First-principles data

We ran SevenNet-0 (machine-learned potential) on Si_As in trigonal AsCNbTa [P-3m1] (1 in 8) and found that its substitution energy is 0.33 eV.
We ran PET-OMat-S (machine-learned potential) on Ge_Al (site 1 of 3) in hexagonal Al5W [P6322] (1 in 40) and found that its substitution energy is 0.75 eV.
We ran DFT-r2SCAN on TaMnPt6 [P4/mmm] and found that its total magnetic moment per atom is 0.62 Bohr magnetons per atom.
We ran DFT (LDA) on orthorhombic CGeSi6 [Cmm2] and found that its electronic density of states near the Fermi level (within about 0.4 eV) is 0.078 states/eV per atom.
We ran DFT-PBEsol on the (010) surface of DyMoB4 [Pbam] (5.8 Å film) and found that its electronic density of states near the Fermi level (within about 0.2 eV) is 1.189 states/eV per atom, its spin polarization ratio near the Fermi energy is -60.27 % and its maximum spin magnetic moment on a single atom is 4.750 Bohr magnetons.
When a neutral As vacancy in CsZn4P2As [P4/mmm] (32-atom cell, from the pure elements) is calculated with DFT-HSE06 (remark: doubtful: it includes the strain energy of another functional's geometry), the ΔE_f is 2.14 eV.
When Va_Ge× (next to 1 Ge and 3 Si) in orthorhombic ordered Si0.5Ge0.5 [Amm2] (under +1.5% of biaxial strain in the (10-10) plane, 32-atom cell) is calculated with MN12-SX (remark: doubtful: the cell, or its vacuum, may be too small for this result), the calculated largest gap near E_F is 0.748 eV and the calculated HOMO-LUMO energy gap ΔE_HL is 0.748 eV. In experiments on Si0.5Ge0.5 (alloy, amorphous), the optical gap is 1.43 eV (film, hydrogenated a-Si,Ge:H, about 50 at.% Ge, magnetron sputtered, Tauc plot).
When cubic AsFeMn2(110) [F-43m] (8.0 Å film) is calculated with PET-OMat-S (machine-learned potential), the surface energy is 1.42 J m-2.
We ran DFT-PBEsol on Va_Ga× (6-fold site) in rhombohedral ordered Mg0.5Zn0.5Ga2O4 [R3m] (56-atom cell, from the pure elements) and found that its ΔE_f is 9.00 eV.
When tetragonal KLiS(100) [P4/nmm] (12.8 Å film) is calculated with DFT-PBEsol, the surface energy is 0.47 J m-2.
When monoclinic CdO3Sn(010) [P21/m] (9.8 Å film) is calculated with DFT-HSE06, the calculated bandgap is 2.35 eV. Measurements on bulk CdO3Sn (Pnma) find a band gap of 3.0 eV (powder).
We ran DFT-r2SCAN on Cl_Se (site 4 of 10) in triclinic Nb3Se5 [P1] (1 in 30) and found that its cell parameter a is 6.084 angstrom, its lattice parameter b is 7.480 angstrom, its c-axis lattice parameter is 8.290 angstrom, its average distance from the dopant site to its 4 nearest neighbors is 2.659 angstrom and its ΔV_atom/V_atom is -0.054 %.
When tetragonal Ni6SbSi [P4/mmm] is calculated with DFT-HSE06, the electronic density of states near the Fermi level (within about 0.4 eV) is 0.357 states/eV per atom.
When the (11-20) surface of YZrPSe [R3m] (5.7 Å film) is calculated with DFT-r2SCAN, the surface energy is 1.32 J m-2.
When rhombohedral C3Cr2NTi2 [R-3m] is calculated with r²SCAN-L (remark: doubtful: it includes the strain energy of another functional's geometry), the formation energy is -0.67 eV atom⁻¹.
We ran MACE-MPA-0 (machine-learned potential) on cubic AsPdS(001) [P213] (8.9 Å film) and found that its surface energy is 0.48 J m-2.
We ran HISS on monoclinic ordered CdS0.2Se0.2Te0.6 [Cm] and found that its average electron effective mass is 0.12 m0.
When monoclinic ordered Hf0.5Zr0.5TaNb [Cm] is calculated with PBEsol+DMFT, the calculated bandgap is 0.00 eV.
We ran r²SCAN+rVV10 on rhombohedral Br6Cu2Mo [R-3] and found that its electronic density of states near the Fermi level (within about 0.2 eV) is 0.564 states/eV per atom, its spin polarization ratio near the Fermi energy is 98.64 % and its maximum spin magnetic moment on a single atom is 1.986 Bohr magnetons.
When Va_Ge× (site 5 of 10) in triclinic Ge5Sn [P1] (36-atom cell) is calculated with DFT-r2SCAN, the mean outward relaxation of the nearest neighbours around the defect is -0.500 angstrom and the displacement d_max of the most displaced host atom is 1.960 angstrom.
We ran DFT-PBEsol on monoclinic SSeSnTe4Zr2 [Cm] and found that its K_0 is 26 GPa.
We ran DFT-PBEsol on tetragonal P2ScTi2Zr [I4mm] and found that its electronic density of states near the Fermi level (within about 0.2 eV) is 0.715 states/eV per atom, its isotropic shear modulus μ (Hill approximation) is 86.59 GPa, its E_VRH is 216.1 GPa, its C11 is 216.4 GPa, its C12 is 125.3 GPa and its C13 is 76.21 GPa.
We ran DFT-PBEsol on monoclinic HfMoN6Zr4 [Pm] (remark: doubtful: the average over energy may be far from the value at the Fermi level itself, and can even change the other way) and found that its electronic density of states near the Fermi level (within about 0.4 eV) is 0.335 states/eV per atom.
When Zr_Cu× in trigonal AlCuNiZr [P-3m1] (32-atom cell) is calculated with DFT-r2SCAN, the mean outward relaxation of the nearest neighbours around the defect is 0.088 angstrom and the displacement d_max of the most displaced host atom is 0.199 angstrom.